{"formula": "tetragonal CsRb3Se2", "sg": "P-4m2", "xc": "DFT (LDA)", "computed smallest direct gap [eV]": 1.690}
{"formula": "tetragonal Ba2ScO3F", "sg": "P4/nmm", "case": "-1.6% [001] uniaxial strain", "xc": "DFT-PBEsol", "remark": "without LO-TO splitting", "highest zone-center phonon [cm⁻¹]": 600}
{"formula": "trigonal KLiCdO2", "sg": "P3m1", "xc": "DFT-r2SCAN", "volume [Å³ per atom]": 14.6}
{"formula": "Ti3ZnC2", "sg": "P63/mmc", "xc": "MS-B86bl", "volume [Å³ per atom]": 12.6}
{"formula": "orthorhombic Sc3As2S", "sg": "Immm", "case": "under 15 GPa", "xc": "DFT-PBEsol", "lowest optical phonon at the zone centre (negative if imaginary) [cm⁻¹]": 109.4}
{"formula": "YNbO4", "sg": "Cmmm", "observed": "YNbO4 (C2/c): band gap = 4.4 eV (transmittance)", "xc": "DFT-r2SCAN", "computed band gap [eV]": 2.72}
{"formula": "monoclinic Rb2TeBrCl5", "sg": "Cm", "xc": "rev-vdW-DF2", "remark": "doubtful: it includes the strain energy of another functional's geometry", "formation energy [eV per atom]": -1.43}
{"formula": "monoclinic Al4S4TeSe", "sg": "Cm", "xc": "vdW-DF-cx", "computed band gap [eV]": 0.94}
{"formula": "tetragonal SnSi5C6", "sg": "P-4m2", "xc": "DFT-PBEsol", "remark": "without LO-TO splitting", "highest zone-center phonon [cm⁻¹]": 894}
{"formula": "hR24-tungsten triboride", "xc": "SG4", "elastic constant C33 [GPa]": 481.9, "elastic constant C44 [GPa]": 280.9, "Poisson's ratio (Hill average)": 0.178, "longitudinal speed of sound in a polycrystal [km/s]": 8.017, "transverse speed of sound in a polycrystal [km/s]": 5.018, "elastic Debye temperature [K]": 789.2}
{"formula": "hexagonal hafnium disilicide", "sg": "P6222", "xc": "HISS", "lowest optical phonon at the zone centre (negative if imaginary) [cm⁻¹]": 107.4}
{"formula": "Fe3GaAl2", "sg": "P4/mmm", "xc": "PBEsol+SOC", "remark": "doubtful", "density of states within about 0.2 eV of the Fermi level [states/eV per atom]": 1.352, "largest spin moment on one atom [μB]": 0.670, "largest orbital moment on one atom, in size [μB]": 0.035}